B2 PdAl; PBE0; ΔHf -1.04 eV atom⁻¹; vs experiment: PdAl (phase not stated): formation enthalpy -39 kcal/mol, or -0.846 eV/atom (298 K)
La₁₀OSe₁₄ (I4₁/acd); optB88-vdW; ΔHf -2.25 eV atom⁻¹
L12 ErPt₃; MACE-MPA-0 (a learned potential that was trained on PBE), at its own relaxed structure and not DFT's; ΔHf -1.07 eV atom⁻¹; vs experiment: formation enthalpy -370 kJ/mol, or -0.97 eV per atom (give or take 0.019, by direct synthesis calorimetry)
MgCu₂ (Fd3̄m); revPBE+D3; ΔHf -0.11 eV atom⁻¹; vs experiment: formation enthalpy -35.1 kJ/mol (cubic, 298 K)
ScCo₂ (Fd3̄m); MS2; ΔHf -0.30 eV atom⁻¹; vs experiment: formation enthalpy -97.5 kJ/mol (give or take 0.022, by direct synthesis calorimetry)
wolframite-type MnMoO4 (P2/c); DFT-PBE; ΔHf -1.84 eV atom⁻¹; vs experiment: MnMoO4 (C2/m): formation enthalpy -284.8 kcal/mol (298 K, solution calorimetry)
Ni₃B (trinickel boride) (Pnma); RPBE; ΔHf -0.25 eV atom⁻¹; vs experiment: formation enthalpy -88.9 kJ/mol (orthorhombic, 298 K)
Cs2CdGe3S8 (P212121); revPBE+D3; ΔHf -0.74 eV atom⁻¹
antifluorite dipotassium telluride; r2SCAN, corrected for spin-orbit coupling; ΔHf -1.22 eV atom⁻¹
B2 ScAl; DFT (LDA); ΔHf -0.49 eV atom⁻¹
stannite copper zinc tin selenide; rev-vdW-DF2; ΔHf -0.37 eV atom⁻¹; vs experiment: Cu2ZnSnSe4 (I-4): formation enthalpy -391.91 kJ/mol (298 K, calorimetry from elements)
C15 YIr₂; r2SCAN+rVV10, corrected for spin-orbit coupling; ΔHf -0.86 eV atom⁻¹; vs experiment: formation enthalpy -178.2 kJ/mol (powder, direct synthesis calorimetry at 1473 K)
Magnéli phase tetratitanium heptaoxide; B3LYP; ΔHf -3.31 eV atom⁻¹; vs experiment: formation enthalpy -3389.6 kJ/mol (298 K)
orthorhombic barium dibromide (Pnma); DFT-r2SCAN; ΔHf -2.53 eV atom⁻¹; vs experiment: formation enthalpy -757.3 kJ/mol (298 K)
CeN (Fm-3m); BEEF-vdW; ΔHf -1.44 eV atom⁻¹; vs experiment: formation enthalpy -340.2 kJ/mol, or -1.763 eV/atom (oxide-melt drop solution calorimetry)
phenacite-type trigermanium tetranitride; DFT (LDA); ΔHf -0.34 eV atom⁻¹; vs experiment: Ge3N4 (phase not stated): formation enthalpy -65.3 kJ/mol, or -0.0967 eV/atom (298 K)
HgCl₂ (corrosive sublimate) (Pnma); PET-OMATPES (a learned potential that was trained on r2SCAN), at its own relaxed structure and not DFT's; ΔHf -0.76 eV atom⁻¹; vs experiment: formation enthalpy -224.3 kJ/mol, or -0.7749 eV/atom (298.15 K)
dolomite calcium magnesium dicarbonate (R3̄); optB88-vdW; ΔHf -2.36 eV atom⁻¹; vs experiment: formation enthalpy -2330 kJ/mol (298.15 K, Holland-Powell assessment of calorimetry and phase equilibria)
B20 manganese silicide; BLYP; ΔHf -0.17 eV atom⁻¹; vs experiment: formation enthalpy -60 kJ/mol
Sm₂Mn₃Sb₄S₁₂ (C2/m); r2SCAN0; ΔHf -1.13 eV atom⁻¹
willemite-type zinc orthogermanate; DFT-r2SCAN; ΔHf -1.73 eV atom⁻¹
alpha-tellurium(IV) oxide (P4₁2₁2); r2SCAN+D3; ΔHf -1.09 eV atom⁻¹; vs experiment: formation enthalpy -322.7 kJ/mol
Zr2InC MAX phase (P63/mmc); r2SCAN+rVV10; ΔHf -0.85 eV atom⁻¹
HfAu (P4/nmm); r2SCAN+rVV10, corrected for spin-orbit coupling; ΔHf -0.61 eV atom⁻¹
antifluorite Li2Se (Fm-3m); revPBE+D3; ΔHf -1.34 eV atom⁻¹; vs experiment: formation enthalpy -1.39 eV/atom (298 K)
antifluorite dirubidium sulfide (Fm3̄m); DFT-PBEsol; ΔHf -1.03 eV atom⁻¹; vs experiment: formation enthalpy -361 kJ/mol, or -1.25 eV/atom (298 K)
Ba₂ZnV₂O₈ (P2₁/c); r2SCANh; ΔHf -2.85 eV atom⁻¹
OsO2 (P42/mnm); BEEF-vdW; ΔHf -0.86 eV atom⁻¹; vs experiment: formation enthalpy -295 kJ/mol (tetragonal, 298 K)
FeB-type YNi (Pnma); B3LYP; ΔHf -0.58 eV atom⁻¹
B20 iron monogermanide (P2₁3); PBE0; ΔHf 0.12 eV atom⁻¹
LiGaO₂ (lithium metagallate) (Pna2₁); optB86b-vdW; ΔHf -2.14 eV atom⁻¹
higher manganese silicide Mn₁₅Si₂₆; B3LYP; ΔHf 0.23 eV atom⁻¹